{"formula": "hexagonal Mg3Y2Cu", "sg": "P6_3/mmc", "xc": "DFT-r2SCAN", "volume [Å³ per atom]": 23.3}
{"formula": "trigonal Hf2ZrSiC4", "sg": "P3m1", "xc": "DFT-r2SCAN", "volume [Å³ per atom]": 14.6}
{"formula": "monoclinic Ba5SrS3I6", "sg": "Cm", "xc": "rVV10", "volume [Å³ per atom]": 41.4}
{"formula": "orthorhombic La3Ag2NiGaSn2", "sg": "Amm2", "xc": "DFT-HSE06", "volume [Å³ per atom]": 24.1}
{"formula": "monoclinic Cu2HfSe3", "sg": "P2_1/m", "xc": "r2SCAN+D3(BJ)", "volume [Å³ per atom]": 21.3}
{"formula": "tetragonal CaV2Ga4", "sg": "I4/mmm", "xc": "PET-OMAD-S (machine-learned potential)", "volume [Å³ per atom]": 15.9}
{"formula": "Ti3ZnC", "sg": "R-3m", "xc": "DFT-r2SCAN", "volume [Å³ per atom]": 14.3}
{"formula": "orthorhombic Ta2Ni2GeSi", "sg": "Pmc2_1", "xc": "DFT-r2SCAN", "volume [Å³ per atom]": 13.6}
{"formula": "Fe8Ir", "sg": "I4/mmm", "xc": "DFT-PBEsol", "volume [Å³ per atom]": 11.5}
{"formula": "hexagonal PtAu", "sg": "P6_3/mmc", "xc": "DFT-PBEsol", "volume [Å³ per atom]": 16.0}
{"formula": "orthorhombic HfTi2Cu3Ga3", "sg": "Amm2", "xc": "DFT-r2SCAN", "volume [Å³ per atom]": 14.9}
{"formula": "tetragonal Ru2Rh2NiAl5", "sg": "P4mm", "xc": "PET-OMat-S (machine-learned potential)", "volume [Å³ per atom]": 13.3}
{"formula": "hexagonal RbMnBr3", "sg": "P6_3/mmc", "xc": "DFT-HSE06", "remark": "not the ground state", "volume [Å³ per atom]": 32.9, "measured": "volume = 31.43 Å³/atom (diffraction)"}
{"formula": "monoclinic Cr3W2", "sg": "C2/m", "xc": "DFT-r2SCAN", "volume [Å³ per atom]": 13.3}
{"formula": "orthorhombic V3WIr4", "sg": "Imm2", "xc": "DFT-PBEsol", "volume [Å³ per atom]": 13.8}
{"formula": "RbCdBiCl6", "sg": "P312", "xc": "PET-OMAD-S (machine-learned potential)", "volume [Å³ per atom]": 32.9}
{"formula": "cubic Y6PbGeC2", "sg": "Fm-3m", "xc": "mBEEF", "volume [Å³ per atom]": 23.0}
{"formula": "monoclinic Sc6Se2Te3S", "sg": "C2", "xc": "DFT-PBEsol", "volume [Å³ per atom]": 21.7}
{"formula": "orthorhombic ZnHg3SSeTe2", "sg": "Fmm2", "xc": "DFT-r2SCAN", "volume [Å³ per atom]": 29.7}
{"formula": "ilmenite-type MgSnO3", "sg": "R-3", "xc": "DFT-HSE06", "volume [Å³ per atom]": 11.3}
{"formula": "LuCuPbSe3", "sg": "Cmcm", "xc": "HISS", "volume [Å³ per atom]": 23.6}
{"formula": "tetragonal V2MoSi2", "sg": "P4/mbm", "xc": "DFT-r2SCAN", "volume [Å³ per atom]": 13.4}
{"formula": "tetragonal WIrRhAl", "sg": "I4/mmm", "xc": "PET-MAD-S 1.6 (machine-learned potential)", "volume [Å³ per atom]": 14.1}
{"formula": "monoclinic PdAgO2", "sg": "C2/m", "xc": "MACE-MPA-0 (machine-learned potential)", "volume [Å³ per atom]": 14.5}
{"formula": "tetragonal LiCaAs", "sg": "P4/nmm", "xc": "DFT-PBEsol", "volume [Å³ per atom]": 20.2}
{"formula": "tetragonal SrRu2Ge2", "sg": "I4/mmm", "xc": "DFT-r2SCAN", "volume [Å³ per atom]": 19.3}
{"formula": "MgO", "sg": "Fm-3m", "xc": "DFT-PBEsol", "volume [Å³ per atom]": 9.3, "measured": "volume = 9.28 Å³/atom (77 K, diffraction)"}
{"formula": "rhombohedral Ge3NO4F3", "sg": "R3", "xc": "r2SCAN+rVV10", "volume [Å³ per atom]": 15.6}
{"formula": "monoclinic Sn3Cl8", "sg": "P2_1/c", "xc": "r2SCAN+rVV10", "volume [Å³ per atom]": 27.0}
{"formula": "rhombohedral Ta3TiC4", "sg": "R-3m", "xc": "DFT-PBEsol", "volume [Å³ per atom]": 10.7}
{"formula": "In3GaTeSe2S", "sg": "Pm", "xc": "r2SCAN+D3(BJ)", "volume [Å³ per atom]": 29.2}
{"formula": "monoclinic CuAg3Cd2I8", "sg": "C2", "xc": "DFT-r2SCAN", "volume [Å³ per atom]": 37.1}